First-principles data

[r²SCAN] Ga3CuY3Si2 (space group P-62m): volume per atom = 19 Å³/atom
[r²SCAN+rVV10] Au3Sn2Bi3 (space group Cmcm): gold 5d density of states at the Fermi energy per eV per gold atom = 0.088, tin 5s density of states at the Fermi energy per eV per tin atom = 0.086, tin 5p density of states at the Fermi energy per eV per tin atom = 0.36, bismuth 6s density of states at the Fermi energy per eV per bismuth atom = 0.025, bismuth 6p density of states at the Fermi energy per eV per bismuth atom = 0.50
[HSE] Zr2At3Br3 (space group P-62m): computed smallest direct gap = 1.08 eV, computed electronic band gap Eg with SOC included = 0.75 eV, computed Eg^dir (with SOC) = 1.03 eV
[r²SCAN] In4YCa3 (space group P4/mmm): σ_abs/V for a small spherical nanoparticle in water at λ = 400–700 nm = 19 μm²/μm³, σ_abs/V for a small spherical nanoparticle in water at λ = 700–1350 nm = 6.6 μm²/μm³
[r²SCAN+U+rVV10] linarite (PbCuSO6H2): TCW = 25 K; vs measured: Curie-Weiss temperature 27 K (from the ²⁰⁷Pb NMR shift, on a natural single crystal)
[r²SCAN] InTi6Ge (space group Amm2): closest Ti–Ti contact distance = 2.74 Å, dNN(Ti–Ge) = 2.81 Å, dNN(Ti–In) = 2.83 Å
[r²SCAN] ordered Hf0.5Ti0.5Mo2 (space group F-43m): volume per atom = 17 Å³/atom
[r²SCAN+U] Pd4Cu3YO12 (space group Im-3): dNN(Cu–O) = 1.95 Å, dNN(Pd–O) = 2.01 Å, dNN(Y–O) = 2.56 Å
[r²SCAN] Al8Cu4Ca (space group I4/mmm): imaginary dielectric function ε2 (interband only) at 3 eV = 19, imaginary dielectric function ε2 (interband only) at 5 eV = 5.6
[r²SCAN] Al2La6Ge (space group P-62m): formation energy = -0.4 eV atom⁻¹
[HSE] HfCrAgS4 (space group P2): computed band gap Eg = 1.9 eV
[r²SCAN] Ga2ZnV6 (space group P-1): single-crystal elastic constant C44 = 77.2 GPa, single-crystal elastic constant C55 = 75.1 GPa, single-crystal elastic constant C66 = 59.5 GPa, single-crystal elastic constant C14 = 19.1 GPa, single-crystal elastic constant C15 = -10.8 GPa, single-crystal elastic constant C16 = -2.0 GPa
[r²SCAN] RhSr2F7 (space group P2_1/c): main component Vzz of the EFG tensor at Rh = -2.88 ×10²¹ V/m², asymmetry parameter η of the Rh EFG tensor = 0.42
[r²SCAN] ZnCu2Rh (space group I-4m2): imaginary dielectric function ε2 (interband only) at 3 eV = 12, imaginary dielectric function ε2 (interband only) at 5 eV = 6.1
[r²SCAN] OsCa2IO6 (space group C2/m): I quadrupolar coupling constant CQ (absolute value) = 2740 MHz, highest NQR transition frequency for I = 820 MHz
[r²SCAN+rVV10] NOClF4 (space group I4cm): Pugh ratio (K/G) = 3.41, P-wave velocity VP = 3.82 km s⁻¹, shear wave velocity = 1.76 km s⁻¹, mean sound velocity vm = 1.98 km s⁻¹, ΘD = 246 K, minimum phonon thermal conductivity = 0.71 W m-1 K-1
[r²SCAN+rVV10 shifted to the HSE06 gap] C4H7ClN2Na2O4S (space group Imma): na(589 nm) = 1.54, index of refraction along b at a wavelength of 589 nm = 1.86, index of refraction for c-polarized light (589 nm) = 1.94
[r²SCAN] Pd8Fe2As (space group C2/m): main component Vzz of the EFG tensor at Fe = -2.02 ×10²¹ V/m², asymmetry parameter η of the Fe EFG tensor = 0.07, main component Vzz of the EFG tensor at As = -6.53 ×10²¹ V/m², asymmetry parameter η of the As EFG tensor = 0.73, As quadrupolar coupling constant CQ (absolute value) = 49.1 MHz, highest NQR transition frequency for As = 26.6 MHz
[r²SCAN] YAg7Al5 (space group Imm2): Re εr at 633 nm wavelength = -5.8, imaginary dielectric function ε2(633 nm) = 24
[r²SCAN] LaBa3O4 (space group C2/m): barium 5d density of states at the Fermi energy per eV per barium atom = 0.45, lanthanum 5d density of states at the Fermi energy per eV per lanthanum atom = 0.28, lanthanum 4f density of states at the Fermi energy per eV per lanthanum atom = 0.048, oxygen 2p density of states at the Fermi energy per eV per oxygen atom = 0.019
[r²SCAN+U] VO2(M2) (space group C2/m): TC = 74 K, magnetic transition temperature (MFA) = 111 K, TCW = 111 K, magnon bandwidth = 108 meV, spin-wave stiffness coefficient = 65 meV Å², A_exch = 0.87 pJ/m; vs measured: VO2 (rutile, P42/mnm): Curie-Weiss temperature -720 K (magnetic susceptibility)
[r²SCAN] LaBi2O4Cl (space group P4/mmm): Bi quadrupolar coupling constant CQ (absolute value) = 203 MHz, highest NQR transition frequency for Bi = 33.8 MHz, main component Vzz of the EFG tensor at O = 7.88 ×10²¹ V/m², asymmetry parameter η of the O EFG tensor = 0.87, O quadrupolar coupling constant CQ (absolute value) = 4.88 MHz, highest NQR transition frequency for O = 1.32 MHz
[r²SCAN+rVV10] Ni2PtBi6 (space group P-31m): average Ni Bader charge = -0.31 e, average Pt Bader charge = -0.83 e, average Bi Bader charge = 0.24 e
[r²SCAN] In8CoHo2 (space group P4/mmm) (remark: metallic, and in good metals electrons carry most of the heat): Pugh ratio (K/G) = 1.85, P-wave velocity VP = 3.64 km s⁻¹, shear wave velocity = 2.04 km s⁻¹, mean sound velocity vm = 2.27 km s⁻¹, ΘD = 239 K, minimum phonon thermal conductivity = 0.54 W m-1 K-1